First-principles data

* Pd6CdGa (P-6m2): r²SCAN cell volume per atom 15.3 Å³ per atom
* RbNa2Bi (Fm-3m): r²SCAN cell volume per atom 32.1 Å³ per atom
* HfScZnAl3 (R3m): LDA cell volume per atom 16.4 Å³ per atom
* Fe2Co3Ge (P-3m1): PET-OMat-S (machine-learned potential) cell volume per atom 11.7 Å³ per atom
* GaTaO4 (Pna21): PET-MAD-S 1.6 (machine-learned potential) cell volume per atom 10.6 Å³ per atom
* HfSe3 (P21/m): r2SCAN+rVV10 cell volume per atom 23.6 Å³ per atom
* BaCa3Sb2O (I4mm): LDA cell volume per atom 26.6 Å³ per atom
* MgYAu2Zn2 (P-3m1): r²SCAN cell volume per atom 18.9 Å³ per atom
* Zn2AlIn2MnS8 (C2/m): PET-OMat-S (machine-learned potential) cell volume per atom 20.2 Å³ per atom
* SrCo4Ge6 (I-42m): SevenNet-0 (machine-learned potential) cell volume per atom 16.0 Å³ per atom
* AuGaTe2 (I-42d): LDA cell volume per atom 29.2 Å³ per atom
* MgBeSi2As2P2 (C2): r²SCAN cell volume per atom 19.9 Å³ per atom
* Ag12In2Sn (I4/m): r²SCAN cell volume per atom 18.3 Å³ per atom
* Bi3Sb2Se2 (P-1): PET-MAD-S 1.6 (machine-learned potential) cell volume per atom 32.5 Å³ per atom
* ordered Hf0.25Ti1.75N (Imm2): r²SCAN cell volume per atom 12.7 Å³ per atom
* ordered Hf2.5Ti1.5Zn (Amm2): r²SCAN cell volume per atom 19.2 Å³ per atom
* La2GaAl5 (Amm2): PBEsol cell volume per atom 21.5 Å³ per atom
* Zr3Rh2PdIn3 (P-62m): MS-PBEl cell volume per atom 19.0 Å³ per atom
* BeNaAgSiSe4 (I-4): HSE06 cell volume per atom 23.1 Å³ per atom
* Sc4Rh2CuZn (R-3m): r²SCAN cell volume per atom 17.1 Å³ per atom
* In4AlP2Sb3 (Cm): r²SCAN cell volume per atom 29.8 Å³ per atom
* In2AlNAs2 (P3m1): PBEsol cell volume per atom 21.8 Å³ per atom
* Cs4Rb4Te3Se (I4mm): SevenNet-0 (machine-learned potential) cell volume per atom 54.3 Å³ per atom
* Fe4As4SbP3 (Cm): r²SCAN cell volume per atom 14.6 Å³ per atom
* ZnPbSe2 (P4/mmm): r2SCAN+SOC cell volume per atom 24.4 Å³ per atom
* Mn2Pd4MgBi (C2/m): r²SCAN cell volume per atom 16.6 Å³ per atom
* MgIrP (Pnma): PBEsol cell volume per atom 14.7 Å³ per atom
* Zr2Pd2Cu2GaIn (P-4m2): SevenNet-l3i5 (machine-learned potential) cell volume per atom 16.8 Å³ per atom
* cubic antiperovskite Ca3GeO (Pm-3m): HSE12s cell volume per atom 21.0 Å³ per atom [observed: volume 21.14 Å³/atom (diffraction)]
* Ca5Li (P-1): PBEsol cell volume per atom 37.5 Å³ per atom
* Lu2Sc4Al2N (I4/mmm): r²SCAN cell volume per atom 20.3 Å³ per atom
* La4AuZn2Al (C2/m): PBEsol cell volume per atom 25.6 Å³ per atom